La4Pt4SbP3 in No. 44; MACE-MPA-0 (machine-learned potential); softest optical mode frequency at q = 0 (negative if unstable) 28.85 cm^-1
chalcopyrite AgAlSe2 in I-42d, +2% uniaxial strain along [100]; r²SCAN; ε(0) 8.5
Ga2AlN2Sb in No. 8; r²SCAN; volume 15.4 Å³/atom
titanium orthosilicate (TiSiO4) in No. 119; r²SCAN (remark: doubtful); electron effective mass m* 1.14 m₀
LaNi2P2 in No. 139; GGA-PBEsol; ab-plane electron-phonon resistivity at 300 K 28.13 μΩ·cm; 300 K lattice-scattering resistivity along c 17.24 μΩ·cm; electron-phonon coupling constant λ 0.336; electron mean free path at 300 K 7.704 nm [measured: resistivity 152 μΩ cm (polycrystal, 300 K, four-probe ac)]
CaCu4In in No. 216; HSE03; computed E_g 0.00 eV
TiCrC2 in No. 160; DFT-LDA; volume 8.9 Å³/atom
SnSiO4 in No. 20; WC (remark: doubtful: it includes the strain energy of another functional's geometry); ΔE_f -2.05 eV/atom